Calculated properties

## Ruddlesden–Popper bilayer strontium ruthenate [I4/mmm, tetragonal], uniaxial [110] strain of -1.5%
PBEsol results
volume: 12.8 Å³ per atom
lab value: unstrained Sr3Ru2O7 (I4/mmm): volume = 12.96 Å³/atom (diffraction)

## ordered In0.75Ga0.25N [P3m1, trigonal]
GFN1-xTB (tight binding) results
volume: 16.1 Å³ per atom

## ordered Hf0.6Zr0.4N [C2/m, monoclinic], uniaxial [100] strain of -3%
r2SCAN results
volume: 11.6 Å³ per atom

## FeCo3 [Pm-3m, cubic]
r2SCAN+rVV10 results
net moment: 2.00 μB per atom

## SnMgSeTe [P4/mmm, tetragonal], uniaxial [110] strain of +0.75%
PET-OMat-S (machine-learned potential) results
volume: 27.6 Å³ per atom

## 2H-copper gallium oxide [P6_3/mmc, hexagonal], +0.5% biaxial strain parallel to (11-20)
PET-OMAD-S (machine-learned potential) results
volume: 11.0 Å³ per atom
lab value: unstrained CuGaO2 (R-3m): volume = 11.32 Å³/atom (diffraction)

## ordered Cd0.5Hg0.5Te [P3m1, trigonal]
r2SCAN results
calculated band gap: 0.18 eV

## Mg3Y2P4 [P-43m]
r2SCAN results
volume: 26.8 Å³ per atom

## VTi6C2N5 [R3m, rhombohedral], +1.5% biaxial (0001) strain at constant perpendicular cell length
PBEsol results
density of states within about 0.4 eV of the Fermi level: 0.405 states/eV per atom
energy relative to the unstrained cell: 8.773 meV/atom
mean in-plane stress, positive in tension: 9.930 GPa

## SnZnO2 [P4mm], at 3 GPa
LDA results
calculated band gap: 0.70 eV

## MoZrN2 [P-3m1, trigonal]
r2SCAN results
remark: doubtful
density of states within about 0.2 eV of the Fermi level: 0.303 states/eV per atom

## hafnium carbide [P6_3mc, hexagonal], initial symmetry P63mc, configuration 1
rSCAN results
calculated band gap: 1.09 eV

## AlScGeO [R-3m, rhombohedral]
PBEsol results
density of states within about 0.2 eV of the Fermi level: 0.126 states/eV per atom

## Ta9Co2S6 [P-62m], -1.5% biaxial strain in the (0001) plane
PBE results
strain normal to the (0001) plane: 1.386 %

## Sn3Ge [C2/m], +1.5% uniaxial strain along [100], other dimensions held
PBEsol results
density of states within about 0.2 eV of the Fermi level: 0.467 states/eV per atom
energy relative to the unstrained cell: 1.674 meV/atom
uniaxial stress, positive in tension: 1.603 GPa

## wurtzite InN [P63mc]
RPBE results
volume: 16.4 Å³ per atom
lab value: volume = 15.39 Å³/atom (diffraction)

## CsRbSnI6 [I-4m2]
PBEsol results
calculated band gap: 0.00 eV

## ordered Mg0.25Cd0.25Zn0.5O [P3m1, trigonal]
PBE results
calculated band gap: 0.48 eV

## MnAg2Sn2 [Imma]
PBE results
energy of formation: 0.15 eV per atom

## ordered AlSe0.5S0.5 [R3m, rhombohedral]
optB88-vdW results
mean electron mass: 0.49 electron masses

## NiSiF6 [P4/mmm]
LDA+U results
calculated band gap: 1.59 eV

## Bi3Sn2In3Au7 [P3m1, trigonal]
PET-MAD-S 1.6 (machine-learned potential) results
volume: 24.5 Å³ per atom

## Pb2ZrSnO6 [Pmm2]
PBE results
density: 8.182 g/cm³
mean distance to the nearest neighbour: 2.148 Å
lattice constant a: 4.159 Å
lattice constant b: 8.269 Å
lattice constant c: 4.250 Å
mean distance from the Zr site to its 5 nearest neighbours: 2.081 Å

## calcium iodide [Pnnm, orthorhombic]
PBEsol0 results
calculated band gap: 5.19 eV
lab value: CaI2 (P-3m1): band gap = 6.0 eV